compound & symmetry & system & theory & result & expt. \\
\hline
V2ZnPb2O8 & Cmce & - & PBE+U & lattice parameter a 7.438 Å; lattice constant b 13.11 Å; lattice constant c 8.432 Å & - \\
Ti3WGe3Si5 & P2 & - & r2SCAN & lattice parameter a 4.810 Å; lattice constant b 8.371 Å; lattice constant c 4.930 Å; ρ_calc 6.567 g cm⁻³; average nearest-neighbor distance ⟨dNN⟩ 2.549 Å; lattice angle β of the conventional cell 119.1 deg & - \\
TiGeO4 & Pmmm & -2% strain applied along the [100] axis & PBE & lattice parameter a 2.870 Å; lattice constant b 6.529 Å; lattice constant c 6.529 Å; ρ_calc 5.009 g cm⁻³; average nearest-neighbor distance ⟨dNN⟩ 1.914 Å; d_min(Ge–first shell) 1.895 Å & - \\
SrFe2ZrO6 & Imm2 & +0.5% biaxial strain in the (001) plane & PBEsol & lattice parameter a 5.450 Å; lattice constant b 7.523 Å; lattice constant c 5.276 Å; ρ_calc 5.934 g cm⁻³; average nearest-neighbor distance ⟨dNN⟩ 1.986 Å; d_min(Fe–first shell) 1.869 Å & - \\
HfRu2NiSi4 & Pm & - & r2SCAN & lattice parameter a 6.033 Å; lattice constant b 3.074 Å; lattice constant c 6.188 Å; ρ_calc 7.987 g cm⁻³; average nearest-neighbor distance ⟨dNN⟩ 2.357 Å; lattice angle β of the conventional cell 91.75 deg & - \\
InGaO3 & R3c & - & PBE & lattice parameter a 5.330 Å; lattice constant c 14.04 Å; ρ_calc 6.705 g cm⁻³; average nearest-neighbor distance ⟨dNN⟩ 2.001 Å; d_min(Ga–first shell) 1.965 Å; maximum first-shell bond length around gallium 2.149 Å & - \\
hcp Ni & - & in the ferromagnetic phase & PBEsol & lattice parameter a 2.447 Å; lattice constant c 4.014 Å; ρ_calc 9.367 g cm⁻³; average nearest-neighbor distance ⟨dNN⟩ 2.447 Å & Ni (cubic, Fm-3m): density = 8.9 g/cm³ (293 K); Ni (α, hcp, P63/mmc): a = 2.5, c = 4.09 Å \\
Mn3CdTe4 & P-3m1 & - & PBE & lattice parameter a 4.167 Å; lattice constant c 13.26 Å; ρ_calc 6.558 g cm⁻³; average nearest-neighbor distance ⟨dNN⟩ 2.902 Å; d_min(Te–first shell) 2.877 Å; maximum first-shell bond length around tellurium 3.043 Å & - \\
ordered Mg0.25Cd0.125Zn0.625Se & R3m & (0001)-plane biaxial strain: -1% & PBE & lattice parameter a 4.095 Å; lattice constant c 82.04 Å; ρ_calc 4.681 g cm⁻³; average nearest-neighbor distance ⟨dNN⟩ 2.505 Å; d_min(Cd–first shell) 2.618 Å; maximum first-shell bond length around cadmium 2.661 Å & - \\
Ti2WMoSi4 & Pmm2 & -1.5% biaxial strain in the (001) plane & PBEsol & lattice parameter a 3.004 Å; lattice constant b 7.886 Å; lattice constant c 4.786 Å; ρ_calc 7.146 g cm⁻³; average nearest-neighbor distance ⟨dNN⟩ 2.576 Å; d_min(W–first shell) 2.576 Å & - \\
Ni3Pd3Co2Ge8 & Pm & - & PBE & lattice parameter a 5.590 Å; lattice constant b 3.451 Å; lattice constant c 12.18 Å; ρ_calc 8.442 g cm⁻³; average nearest-neighbor distance ⟨dNN⟩ 2.404 Å; lattice angle β of the conventional cell 90.15 deg & - \\
ordered Ba0.5Sr0.5TiO3 & I4mm & - & PBEsol & lattice parameter a 5.557 Å; lattice constant c 7.932 Å; ρ_calc 5.650 g cm⁻³; average nearest-neighbor distance ⟨dNN⟩ 2.083 Å; d_min(O–first shell) 1.872 Å & - \\
cubic ZrO2 & Fm-3m & at 6 gigapascals & PBE & lattice parameter a 5.061 Å; ρ_calc 6.312 g cm⁻³; average nearest-neighbor distance ⟨dNN⟩ 2.192 Å; d_min(Zr–first shell) 2.192 Å; maximum first-shell bond length around zirconium 2.192 Å; ΔV/V0 -2.369 % & ZrO2 (cubic, Fm-3m) at ambient pressure: density = 5.89 g/cm³ (single crystal); ZrO2 (fluorite, Fm-3m) at ambient pressure: a = 5.08 Å \\
InGaP2 & P3m1 & -3% uniaxial strain along [1-100] & PBE & lattice parameter a 3.973 Å; lattice constant c 20.02 Å; ρ_calc 4.401 g cm⁻³; average nearest-neighbor distance ⟨dNN⟩ 2.438 Å; d_min(Ga–first shell) 2.374 Å; maximum first-shell bond length around gallium 2.448 Å & - \\
In3AlN4 & C2/m & +1% uniaxial strain along [001] & PBEsol & lattice parameter a 10.11 Å; lattice constant b 4.535 Å; lattice constant c 9.116 Å; ρ_calc 7.629 g cm⁻³; average nearest-neighbor distance ⟨dNN⟩ 2.165 Å; d_min(Al–first shell) 2.076 Å & - \\
AlGa4YN6 & Cm & - & PBE & lattice parameter a 5.737 Å; lattice constant b 9.928 Å; lattice constant c 5.267 Å; ρ_calc 5.302 g cm⁻³; average nearest-neighbor distance ⟨dNN⟩ 1.957 Å; lattice angle β of the conventional cell 90.15 deg & - \\
ordered ScIn0.5Ga0.5O3 & R3 & (0001)-plane biaxial strain: -2.4% & PBEsol & lattice parameter a 5.162 Å; lattice constant c 14.49 Å; ρ_calc 5.518 g cm⁻³; average nearest-neighbor distance ⟨dNN⟩ 1.998 Å; d_min(O–first shell) 1.944 Å; maximum first-shell bond length around oxygen 2.271 Å & - \\
Chevrel-phase Mo6NaSe8 & - & at 4 gigapascals & PBEsol & lattice parameter a 9.231 Å; lattice constant c 11.60 Å; ρ_calc 7.160 g cm⁻³; average nearest-neighbor distance ⟨dNN⟩ 2.516 Å; d_min(Mo–first shell) 2.493 Å; maximum first-shell bond length around molybdenum 2.763 Å & Mo6NaSe8 (R-3) at ambient pressure: a = 9.572, c = 11.716 Å (300 K, diffraction) \\
Rh3Co7 & P3m1 & - & PBEsol & lattice parameter a 2.564 Å; lattice constant c 20.24 Å; ρ_calc 10.39 g cm⁻³; average nearest-neighbor distance ⟨dNN⟩ 2.472 Å; d_min(Rh–first shell) 2.544 Å; maximum first-shell bond length around rhodium 2.705 Å & - \\
Sm2SbVO7 & Imma & - & PBE+U & lattice parameter a 7.370 Å; lattice constant b 7.468 Å; lattice constant c 10.44 Å & - \\
ordered CdSe0.5Te0.5 & P3m1 & - & PBEsol & lattice parameter a 4.433 Å; lattice constant c 7.256 Å; ρ_calc 5.800 g cm⁻³; average nearest-neighbor distance ⟨dNN⟩ 2.675 Å; d_min(Te–first shell) 2.764 Å; maximum first-shell bond length around tellurium 2.805 Å & - \\
Hf3ZrO8 & P-42m & -2.25% biaxial strain in the (001) plane & r2SCAN & lattice parameter a 4.953 Å; lattice constant c 5.269 Å; ρ_calc 9.694 g cm⁻³; average nearest-neighbor distance ⟨dNN⟩ 2.036 Å; d_min(Zr–first shell) 2.051 Å; maximum first-shell bond length around zirconium 2.051 Å & - \\
Nb2Ti3N5 & R-3m & (10-10)-plane biaxial strain: +1.6% & PBEsol & lattice parameter a 2.991 Å; lattice constant c 38.12 Å; ρ_calc 6.649 g cm⁻³; average nearest-neighbor distance ⟨dNN⟩ 2.129 Å; d_min(N–first shell) 2.093 Å; maximum first-shell bond length around nitrogen 2.214 Å & - \\
Fe5Co4Ni & P4/mmm & - & PBEsol & lattice parameter a 2.820 Å; lattice constant c 13.81 Å; ρ_calc 8.678 g cm⁻³; average nearest-neighbor distance ⟨dNN⟩ 2.421 Å & - \\